Simulation summary

Al<sub>5</sub>Cu<sub>4</sub>Pt (space group P4/mmm) by optB88-vdW -> theoretical energy band gap 0.00 eV
O<sub>6</sub>ScTaZr (space group P4<sub>2</sub>nm), ε<sub>biax</sub> = +1.2% in the (001) plane by GGA-PBEsol -> theoretical energy band gap 3.28 eV
Ge<sub>3</sub>RhSr (space group I4mm), at a pressure of 2.5 GPa by HSE06 hybrid DFT -> theoretical energy band gap 0.00 eV
B<sub>2</sub>BaIrRh (space group F222) by PBEsol+DMFT -> theoretical energy band gap 0.00 eV
AlIn<sub>6</sub>N<sub>7</sub> (space group R3m) by GW (G₀W₀@r²SCAN) -> theoretical energy band gap 0.42 eV
Bi<sub>4</sub>Te<sub>3</sub> (space group R-3m) by HSE06+D3(BJ) -> theoretical energy band gap 0.00 eV
CdO<sub>3</sub>Sr<sub>2</sub> (space group Immm) by HSE06 hybrid DFT -> theoretical energy band gap 1.90 eV
ordered In<sub>0.5</sub>Ga<sub>0.5</sub>As (space group R3m) by HSE06 hybrid DFT -> theoretical energy band gap 0.47 eV [lab value: In0.5Ga0.5As (alloy): band gap = 0.8 eV (polycrystal, 100 K, direct, n = 5e16 to 2.5e18 cm-3, photoconductivity)]
ordered HgSn<sub>0.5</sub>Ge<sub>0.5</sub>As<sub>2</sub> (space group I-42m) by LAK -> theoretical energy band gap 0.00 eV
BaLa<sub>2</sub>S<sub>5</sub>Zn (space group I4/mcm) by HSE06 hybrid DFT -> theoretical energy band gap 2.33 eV
ordered Cd<sub>0.75</sub>Zn<sub>0.25</sub>S<sub>0.5</sub>Te<sub>0.5</sub> (space group Pmm2) by r2SCAN meta-GGA -> theoretical energy band gap 0.98 eV
1T-hafnium diselenide, at a pressure of 3 GPa by HSE06+D3(BJ) -> theoretical energy band gap 0.37 eV [lab value: HfSe2 (P-3m1) at ambient pressure: band gap = 1.24 eV (300 K, transmittance and thermoreflectance)]
ClH<sub>2</sub>I<sub>3</sub>Lu<sub>2</sub> (space group P3m1) by DD-PBE0 -> theoretical energy band gap 4.51 eV
rock-salt CaO (space group Fm-3m) by HSE12s -> theoretical energy band gap 5.66 eV [lab value: band gap = 6.9 eV (direct, optical)]
SrRuIrSe6 (space group P312) by OFR2 -> theoretical energy band gap 0.00 eV
orthorhombic germanium monosulfide (space group Pnma), applied [010]–[100] shear of +1.5% by r²SCAN+rVV10 -> theoretical energy band gap 1.29 eV [lab value: unstrained GeS (orthorhombic layered, Pnma): band gap = 1.69 eV (80 K, optical absorption)]
Ga<sub>2</sub>MgS<sub>2</sub>SeTe (space group P1) by r2SCAN meta-GGA -> theoretical energy band gap 2.46 eV
GaMgSe<sub>2</sub>Te<sub>2</sub>Tl (space group C2) by HSE06 hybrid DFT -> theoretical energy band gap 1.16 eV
Hf<sub>2</sub>OTi<sub>2</sub> (space group P4/mmm) by rSCAN -> theoretical energy band gap 0.00 eV
AsAu<sub>2</sub> (space group Fm-3m) by HSE06 hybrid DFT -> theoretical energy band gap 0.00 eV
cubic aluminum phosphide by optPBE-vdW -> theoretical energy band gap 1.77 eV [lab value: band gap = 2.49 eV (zincblende, 0 K, indirect)]
Ru<sub>2</sub>SiZr (space group Fm-3m) by GLLB-SC -> theoretical energy band gap 0.19 eV
ordered Ga<sub>0.5</sub>Al<sub>0.5</sub>N (space group R3m), ε<sub>biax</sub> = +2.4% in the (0001) plane by DD-r²SCANH -> theoretical energy band gap 4.19 eV
ordered Sn<sub>0.125</sub>Si<sub>0.875</sub>C (space group F-43m) by HSE06 hybrid DFT -> theoretical energy band gap 2.24 eV
B<sub>2</sub>CaHfO<sub>6</sub> (space group R-3c) by HSE06 hybrid DFT -> theoretical energy band gap 7.01 eV
bismite (bismuth oxide), under biaxial strain of +1.6% in the (001) plane, other dimensions fixed by HSE06 hybrid DFT -> theoretical energy band gap 3.41 eV [lab value: unstrained Bi2O3 (α, monoclinic, P21/c): band gap = 2.8 eV]
ordered In<sub>0.5</sub>Al<sub>0.5</sub>P<sub>0.25</sub>Sb<sub>0.75</sub> (space group P3m1) by TASK -> theoretical energy band gap 0.33 eV
MoB (space group I41/amd), +1.6% biaxial strain in the (100) plane by HSE12 -> theoretical energy band gap 0.00 eV [lab value: unstrained MoB (α, I41/amd): band gap = 0 eV (metallic, no gap)]
ZrSe2Br2 (space group C2/m), -3.6% biaxial strain in the (001) plane by HSE06+D3 -> theoretical energy band gap 2.13 eV
K4CaSnSe2Te2 (space group Pm), on the lattice of K4SnPbSe2Te2 by mBEEF -> theoretical energy band gap 1.47 eV
ordered BaS<sub>0.5</sub>Se<sub>0.5</sub> (space group R-3m) by GGA-PBEsol -> theoretical energy band gap 1.88 eV
tetragonal barium tungstate, at a pressure of 4.5 GPa by HSE03+SOC -> theoretical energy band gap 6.00 eV